First-principles data

- GeSi$_{2}$N$_{4}$ (Imma, No. 74): MACE-MPA-0+D3(BJ) (machine-learned potential) energy of formation -0.8 eV/atom
- tin platinum sulfide (SnPtS$_{4}$) (P2/m, No. 10), (001) in-plane biaxial strain of -2.25%: HSE06@PBE calculated band gap 1.1 eV
- HfTiC2 (R-3m): DFT-PBE volume 11 Å³/atom
- CoFe (C2/m): DFT-PBE lattice constant a 4.910 Å, lattice constant b 8.001 Å, lattice constant c 4.908 Å, density 8.370 g/cm³, mean distance to the nearest neighbour 2.445 Å, β of the conventional cell 109.1 °; vs measured: CoFe (phase not stated): density = 8.3 g/cm³ (Permendur, nominal 50% Co)
- Na$_{2}$Ti$_{2}$Sb$_{2}$O (I4/mmm, No. 139): DFT-PBE lattice constant a 4.148 Å, lattice constant c 16.87 Å, density 4.592 g/cm³, mean distance to the nearest neighbour 2.602 Å, shortest distance from Sb to its first shell of neighbours 2.903 Å, longest distance from Sb to its first shell of neighbours 3.568 Å; vs measured: a = 4.153, c = 16.56 Å (diffraction)
- wurtzite MgS (P63mc): DFT-PBE (remark: without LO-TO splitting) top optical phonon 327 cm-1; vs measured: MgS (Fm-3m): highest zone-centre phonon = 240 cm⁻¹ (infrared spectroscopy)
- tungsten titanium oxide (WTiO$_{4}$) (Cmmm, No. 65), (010) in-plane biaxial strain of +3%: DFT-PBEsol calculated band gap 0.0 eV
- B3N2Sb (P-6m2): r2SCAN+rVV10 energy of formation 1.5 eV/atom
- Al$_{3}$P$_{2}$As (P3m1, No. 156), [1$\bar{1}$00] axis strained uniaxially by +0.75%: DFT-PBE calculated band gap 1.5 eV
- Ga$_{3}$AsSb$_{2}$ (Imm2, No. 44), [010] axis strained uniaxially by +1%: PET-OMAD-S (machine-learned potential) volume 27 Å³/atom
- As2FeAlO6 (Pmm2): vdW-DF-C09 net moment 0.5 μB/atom
- Sr$_{2}$InSbO$_{6}$ (P4/mmm, No. 123): MACE-MPA-0+D3(BJ) (machine-learned potential) energy of formation -2.3 eV/atom
- ZrCoAs (F-43m): TASK mean electron mass 2.01 m_e
- marcasite-type RuAs$_{2}$ (Pnnm, No. 58): DFT-PBEsol bulk modulus 170 GPa
- W-Mo compound W$_{4}$Mo$_{3}$ (Fmm2, No. 42), -1.5% biaxial strain parallel to (001), zero out-of-plane strain: DFT-PBEsol mean distance to the nearest neighbour 2.684 Å, shortest distance from Mo to its first shell of neighbours 2.684 Å, longest distance from Mo to its first shell of neighbours 2.710 Å
- VGe$_{2}$Sb (R3m, No. 160): DFT-PBE energy of formation 0.2 eV/atom
- hexagonal diamond Si (P63/mmc): GFN1-xTB (tight binding) volume 22 Å³/atom; vs measured: Si (Fd-3m): volume = 20.02 Å³/atom (300 K, diffraction)
- TiF$_{2}$Cl$_{2}$ (Cmmm, No. 65), (010) in-plane biaxial strain of +1%: r2SCAN+D3(BJ) lattice constant a 3.924 Å, lattice constant b 14.86 Å, lattice constant c 3.920 Å, density 2.277 g/cm³, mean distance to the nearest neighbour 2.066 Å, shortest distance from Ti to its first shell of neighbours 1.960 Å
- ordered W$_{0.5}$Mo$_{0.5}$S$_{2}$ (P$\bar{3}$m1, No. 164), (0001) in-plane biaxial strain of -0.5%: HSE06@PBE calculated band gap 1.3 eV; vs measured: unstrained W0.5Mo0.5S2 (alloy, P63/mmc): band gap = 1.4 eV (photoluminescence at ambient conditions)
- Eu2SnTiO6 (P4/mmm): DFT-PBEsol calculated band gap 0.0 eV
- alpha-GeSe (Pnma), +1.5% uniaxial strain along [001]: r2SCAN+rVV10 hole mass (harmonic mean over directions) 1.000 m_e, energy relative to the unstrained cell 0.205 meV/atom, uniaxial stress, positive in tension 0.325 GPa
- Eu2GaAl3 (R-3m): DFT-PBEsol volume 21 Å³/atom
- potassium scandium tin oxide (KScSn$_{2}$O$_{6}$) (Pmm2, No. 25), (010) in-plane biaxial strain of -0.75%: DFT-PBE volume 14 Å³/atom
- TiSn$_{2}$SiO$_{8}$ (Cmm2, No. 35): MACE-MPA-0 (machine-learned potential) volume 11 Å³/atom